First-principles data

orthorhombic La2TiO5, +2.4% strain along the [100] axis, no transverse cell relaxation by r2SCANh → computed band gap 4.7 eV
hexagonal TaMoN2 (space group P6_3/mmc) by r²SCAN → lattice constant a 2.899 Å, lattice constant c 11.48 Å, density 12.12 g/cm³, mean distance to the nearest neighbour 2.197 Å, shortest distance from Mo to its first shell of neighbours 2.221 Å, longest distance from Mo to its first shell of neighbours 2.221 Å
hcp Mg (space group P63/mmc), +3% biaxial strain in the (10-10) plane by r²SCAN → lowest optical phonon at the zone centre (negative if imaginary) 116.5 cm⁻¹
orthorhombic LiLaTi2O6 (space group Pmm2) by HSE → computed smallest direct gap 3.673 eV
β-Pb3P2O8 (space group R-3m) by LDA → hole mass (harmonic mean over directions) 1.761 m_e
monoclinic ZnIn6SiN8 (space group Pm) by GGA-PBE (remark: doubtful: it includes the strain energy of another functional's geometry) → formation energy 0.0 eV/atom
alpha-molybdenum trioxide (space group Pnma), -1% uniaxial strain parallel to [100] by LDA → volume 12 Å³/atom [experiment: unstrained MoO3 (Pnma): volume 12.68 Å³/atom (diffraction)]
trigonal CdZnSSe (space group P3m1), +1% biaxial strain parallel to (0001) by HSE06@PBE → computed band gap 1.5 eV [experiment: Cd0.5Zn0.5S0.5Se0.5 (wurtzite, P63mc): band gap 2.43 eV (film, 300 K, optical transmission)]
tetragonal VTeF2 (space group P4/mmm), constrained to the TaTeF2 lattice by LDA+U → density of states within about 0.2 eV of the Fermi level 0.462 states/eV per atom, mean Fermi velocity 3.706 10⁵ m/s, spin polarisation near the Fermi level 5.45 %, largest spin moment on one atom 1.853 μB
orthorhombic FeCoPtNi (space group Pmmm), -1.6% uniaxial strain parallel to [001] by GGA-PBEsol → volume 12 Å³/atom
hexagonal Sr5Bi3 (space group P6_3/mcm), +1.5% uniaxial strain parallel to [11-20] by GGA-PBEsol → computed band gap 0.0 eV
rhombohedral Er2CuAl3 (space group R-3m), -0.8% uniaxial strain parallel to [0001] by LDA → magnetic moment 0.8 μB/atom